DFT results

* Hf3SiC2(10-10) slab [P63/mmc, no. 194]: r²SCAN DFT-r2SCAN CO adsorption energy -1.82 eV
* Ba3B2N4(102) slab [P212121, no. 19]: r²SCAN+rVV10 E_surf 0.74 J/m2
* YInSe3 [Pnma, no. 62]: r²SCAN+rVV10 mean atomic volume 23.9 Å³ per atom
* Heusler ScCu2In [Fm-3m], (111) surface: r²SCAN E_surf 1.54 J/m2
* Zr3Cu4Ge2 [P-62m], interstitial H: r²SCAN H–host binding energy for a single guest atom 0.14 eV, change in cell volume induced by one extra hydrogen atom 1.6 Å3, change in total magnetic moment of the cell on adding one H atom 0.00 μB
* Sr2GaTaO6(001) slab [I4/m, no. 87]: HSE06, as a correction to r²SCAN+rVV10 (remark: from the mean of two faces 2.2 eV apart; about 1.9 eV more on a face of like energy) HSE06 ionization potential 6.04 eV, HSE06 electron affinity 0.32 eV
* Al2SiTe [I-42d], (110) surface: r²SCAN+rVV10 electron affinity χ from a semilocal functional 3.92 eV, semi-local DFT ionization potential (IP) 5.15 eV
* Sr-åkermanite (Sr2MgSi2O7) [P-421m, no. 113]: DD-r²SCANH with spin-orbit coupling smallest vertical gap relative to the band gap Eg, both from DD-r2SCANH 0.31 eV
* Zr3ZnN [Cmcm, no. 63]: r²SCAN ΔEf -1.02 eV/atom
* Hg3In2Te6 [C2, no. 5]: r²SCAN+rVV10 mean atomic volume 34.7 Å³ per atom
* Zr5CSb3(11-20) slab [P63/mcm, no. 193]: r²SCAN E_surf 1.17 J/m2
* Ca2Ga2O5(010) slab [Ima2, no. 46]: RPBE (remark: on (010), C next to Ga, H to O) DFT-RPBE energy of side-by-side CH4 dissociation products -0.23 eV
* In4AsP3 [Amm2, no. 38]: G0W0 with spin-orbit coupling calculated band gap 1.07 eV
* calcium-ferrite-type CaGa2O4(011) slab [Pnma, no. 62]: r²SCAN+rVV10 E_surf 1.76 J/m2
* Cr3Rh7 [C2/m, no. 12]: r²SCAN shear modulus μ 138 GPa, Young's modulus of elasticity 343 GPa
* Tl4PbTe3 [I4/mcm, no. 140]: HSE06 calculated band gap 0.37 eV; vs measured: band gap = 0.19 eV (tetragonal, single crystal, ellipsometry / UV-vis diffuse reflectance)
* LiNbO3-type MnSnO3: r²SCAN+U+rVV10 maximum atomic magnetic moment μ_max 4.16 μB, μ_0M_s 0.00 T, energy by which FM order is favored over the best competing order -18 meV per magnetic atom
* Nb16V15TeO80 [Cm, no. 8]: PBEsol calculated band gap 0.51 eV
* Th5Al6 [Cmmm, no. 65]: r²SCAN B0 78 GPa
* ErInTe2 [R-3m, no. 166]: r²SCAN+rVV10 ΔEf -1.11 eV/atom
* Fe7Pt(310) slab [Im-3m, no. 229]: r²SCAN E_surf 2.50 J/m2
* Sb5Se5S2 [C2/m]: r²SCAN mean atomic volume 28.2 Å³ per atom
* RbKCO3 [P21/c]: HSE06 calculated band gap 5.47 eV
* TmTe5 [Cmcm, no. 63]: r²SCAN+rVV10 B0 22 GPa
* Cu2ZnGeTe3S [Cm, no. 8]: RPBE (remark: +4.04 eV on another face) energy of carbon adsorption with the revised Perdew–Burke–Ernzerhof (RPBE) functional 4.32 eV
* SrNi2Si [Pmmn], (001) surface: RPBE RPBE E_ads(N2, molecular) -0.32 eV
* Y2Ni(20-1) slab [C2/m, no. 12]: r²SCAN (remark: on (20−1), C next to Y, H to Ni and Y) Ea(CH4(g) dissociative adsorption, r2SCAN) 0.742 eV, final-state energy for CH4 dissociation onto adjacent sites (r2SCAN) -0.67 eV, TS energy for CH4 bond scission calculated with the r2SCAN meta-GGA 0.74 eV
* K2SiAs2(010) slab [Ibam, no. 72]: r²SCAN+rVV10 E_surf 0.28 J/m2
* Hg5In2S8 [C2, no. 5]: HSE06 calculated minimum direct band gap 1.18 eV, calculated band gap including spin-orbit coupling 1.18 eV
* CaY2O4(001) slab [Pnma, no. 62]: the study of adsorption in HSE06 (starting from r²SCAN's structures) HSE06-calculated fluorine adsorption energy ΔE_F 0.62 eV
* Cs8Cu16V7WSe32 [P1, no. 1]: r²SCAN+rVV10 (remark: the magnetic order is undecided) maximum atomic magnetic moment μ_max 0.82 μB, μ_0M_s 0.01 T, energy by which FM order is favored over the best competing order 0.0 meV per magnetic atom
* Zn4Fe4Rh3TiO16 [C2/c]: HSE06 calculated band gap 1.44 eV